In experiments on Mg3Bi2 (P-3m1), the shear modulus is 13.4 GPa (resonant ultrasound spectroscopy) and the Young's modulus is 36 GPa (by resonant ultrasound spectroscopy). Within HSE06 hybrid DFT, α-magnesium bismuthide is found to have a G (polycrystalline average) of 15.3 GPa, a tensile modulus (isotropic) of 40.8 GPa, an isotropic Poisson's ratio of 0.333, a C11 of 68.0 GPa, a C12 of 35.2 GPa and a C13 of 21.3 GPa.

Ba3Dy2P4S16 (space group Pbcn) was studied in r2SCAN+D4, where its formation energy per atom equals -1.4 eV atom⁻¹.